DFT results

Task: estimate the PBEsol result for Al₃GaN₄ (I4̄2m, no. 121) (-4.5% equibiaxial strain in (100), other strain components zero) (remark: doubtful).
Answer: mean electron mass 0.38 electron masses

Task: estimate the PET-MAD-S 1.6 (machine-learned potential) result for B₄As₃N (P4̄3m, no. 215).
Answer: energy of mixing from BN and BAs in the F-43m structure 495.5 meV/atom

Task: estimate the Tersoff (force field) result for 3C-silicon carbide ((001) plane strained biaxially by -0.5%).
Answer: energy relative to the unstrained cell 0.683 meV/atom and mean in-plane stress, positive in tension -2.124 GPa

Task: estimate the PBE result for lithium antimonide (Li₃Sb) (Fm3̄m, no. 225) (uniaxial [110] strain of +1.6%).
Answer: hole mass (harmonic mean over directions) 0.274 m_e

Q: What does r²SCAN give for Zr2Ag (I4/mmm) (+1.5% biaxial strain in the (001) plane)?
A: The lowest optical phonon at the zone centre (negative if imaginary) is 115.4 cm⁻¹, the resistivity from phonons at 300 K (in the basal plane) is 27.17 μΩ cm, the resistivity from phonons at 300 K (along c) is 24.80 μΩ cm, the electron-phonon coupling constant λ is 0.306 and the electrons' mean free path at 300 K is 8.222 nm.

Task: estimate the r²SCAN result for Zn₂CdS₂Te (P3m1, no. 156).
Answer: hole mass (harmonic mean over directions) 0.286 m_e

Task: estimate the PBEsol result for L12 AlZr₃ (P = 8 GPa).
Answer: lattice constant a 4.235 Å, density 6.575 g/cm³, mean distance to the nearest neighbour 2.994 Å, shortest distance from Zr to its first shell of neighbours 2.994 Å, longest distance from Zr to its first shell of neighbours 2.994 Å and change in volume -6.412 %
Experimentally, AlZr3 (L1_2, Pm-3m) at ambient pressure has a = 4.37 Å. Experimentally, AlZr3 (Pm-3m) at ambient pressure has a density of 5.971 g/cm³ (X-ray density).

Task: estimate the PBE result for NiRhAl2 (P4/mmm).
Answer: density of states within about 0.2 eV of the Fermi level 0.440 states/eV per atom, mean Fermi velocity 4.634 10⁵ m/s, shear modulus (Hill average) 77.27 GPa, Young's modulus (Hill average) 202.1 GPa, elastic constant C11 239.6 GPa and elastic constant C12 138.1 GPa

Q: What does vdW-DF-cx give for TaNbMoC2 (R3m) (on the lattice of ZrNbMoC2)?
A: The density of states within about 0.2 eV of the Fermi level is 0.572 states/eV per atom.

Q: What does r²SCAN give for MoP (P-6m2) (at 4 GPa)?
A: The resistivity from phonons at 300 K (in the basal plane) is 11.76 μΩ cm, the resistivity from phonons at 300 K (along c) is 8.559 μΩ cm, the electron-phonon coupling constant λ is 0.274 and the electrons' mean free path at 300 K is 11.24 nm.

Q: What does PBEsol give for CaSi2 (I41/amd)?
A: The resistivity times mean free path, ρλ (along c) is 30.66 10⁻¹⁶ Ω m² and the energy relative to the R-3m structure is -7.93 meV/atom.

Q: What does GFN1-xTB (tight binding) give for beta-tin (I4₁/amd, no. 141) ((001) plane strained biaxially by +0.8%)?
A: The energy relative to the unstrained cell is 2.305 meV/atom and the mean in-plane stress, positive in tension is 2.141 GPa.

Task: estimate the PBEsol result for AlLa₂Cu₃O₆ (C2/m, no. 12).
Answer: volume 14.7 Å³ per atom

Q: What does MS2 give for CsO₃Cl (R3m, no. 160)?
A: The mean electron mass is 1.38 electron masses.

Task: estimate the PBE result for ZrNb2C3 (P-3m1).
Answer: density of states within about 0.2 eV of the Fermi level 0.317 states/eV per atom

Q: What does PW91 give for AlInScN₃ (P3m1, no. 156)?
A: The volume is 11.0 Å³ per atom.

Task: estimate the PBE+D3(BJ) result for boron nitride (BN) (F4̄3m, no. 216) ((001) plane strained biaxially by +1%).
Answer: energy relative to the unstrained cell 3.049 meV/atom and mean in-plane stress, positive in tension 8.616 GPa

Task: estimate the HSE06 result for half-Heusler FeTaSb.
Answer: calculated band gap 1.61 eV
Measurements on it find a band gap of 0.53 eV (room-temperature FTIR reflectance).

Task: estimate the vdW-DF-cx result for CuMo (P4/mmm, no. 123).
Answer: calculated band gap 0.00 eV

Task: estimate the r²SCAN result for Li2AuSn (F-43m).
Answer: density of states within about 0.2 eV of the Fermi level 0.246 states/eV per atom and mean Fermi velocity 10.85 10⁵ m/s

Q: What does PBEsol give for rock salt zinc oxide (Fm3̄m, no. 225)?
A: The highest zone-centre vibration of the computed cell is 456.2 cm⁻¹.

Task: estimate the PET-OMAD-S (machine-learned potential) result for WVC (I-4m2).
Answer: bulk modulus 232 GPa

Q: What does PBEsol give for rutile SnO2 (P42/mnm) (+3% biaxial strain in the (001) plane)?
A: The lattice constant a is 4.914 Å, the lattice constant c is 3.153 Å, the density is 6.575 g/cm³, the mean distance to the nearest neighbour is 2.070 Å, the shortest distance from Sn to its first shell of neighbours is 2.070 Å and the longest distance from Sn to its first shell of neighbours is 2.133 Å.
When unstrained SnO2 (P42/mnm) is measured, a = 4.72, c = 3.17 Å. When unstrained SnO2 (cassiterite (rutile type), P42/mnm) is measured, the density is 6.8 g/cm³.

Q: What does PBEsol give for rock salt strontium selenide ((001) plane strained biaxially by -2.4%)?
A: The energy relative to the unstrained cell is 15.14 meV/atom and the mean in-plane stress, positive in tension is -3.345 GPa.